Computed values

| compound | symmetry | case | expt. | method | remark | result |
|---|---|---|---|---|---|---|
| Cr3Si-type Mo₃Al | - | under biaxial strain of +2.25% in the (111) plane, other dimensions fixed | - | MGGAC | doubtful: the average over energy may be far from the value at the Fermi level itself, and can even change the other way | density of states within about 0.2 eV of the Fermi level 0.495 states/eV per atom |
| rutile SnO₂ | P4₂/mnm | - | volume 11.97 Å³/atom (diffraction) | HSE | - | volume 12.1 Å³/atom |
| InVO4 | Cmcm | +3% biaxial strain in the (001) plane | unstrained InVO4 (Cmcm): volume 13.53 Å³/atom (diffraction) | PET-MAD-S 1.6 (machine-learned potential) | - | volume 14.1 Å³/atom |
| Cd2HgS2Te | Cm | at 2 GPa | - | r²SCAN | - | volume 27.6 Å³/atom |
| Ta₃Nb₂Fe | Cmmm | in the ferromagnetic phase | - | GGA-PBEsol | - | bulk modulus 207 GPa |
| antifluorite Rb₂O | - | - | volume 25.52 Å³/atom (diffraction) | SCAN | - | volume 25.5 Å³/atom |
| NaMg₃CdP₃ | Pmm2 | - | - | PET-OMat-S (machine-learned potential) | - | formation energy -0.45 eV/atom |
| TaRhCoZn | F-43m | - | - | BLYP | doubtful: it includes the strain energy of another functional's geometry | formation energy -0.26 eV/atom |
| NbFe₂Co₈ | C2/m | - | - | PET-OMat-S (machine-learned potential) | - | volume 11.5 Å³/atom |
| NbCoSi | F-43m | constrained to the MoCoSi lattice | - | r²SCAN | - | theoretical band gap 1.05 eV |
| Ca3SO6 | R-3 | - | - | HSE | - | volume 11.2 Å³/atom |
| W₂Ru₃Ni | Cm | (100) biaxial strain, ε = -2.4% | - | r²SCAN | - | density of states within about 0.2 eV of the Fermi level 0.947 states/eV per atom; energy relative to the unstrained cell 17.43 meV/atom; mean in-plane stress, positive in tension -7.698 GPa |
| SrZrTi₂O₇ | C2 | - | - | revTPSS | - | formation energy -3.10 eV/atom |
| chalcopyrite CdGeP2 | I-42d | - | - | r²SCAN | - | median energy of the optical transitions 4.071 eV |
| FeMnS₃ | P2₁/m | - | - | LDA | - | density of states within about 0.2 eV of the Fermi level 0.819 states/eV per atom; spin polarisation near the Fermi level -25.04 %; largest spin moment on one atom 2.018 μB |
| Rb₂MgCdF₆ | Fm-3m | (001) biaxial strain, ε = -1% | - | HLE16 | - | mean electron effective mass 0.81 m_e |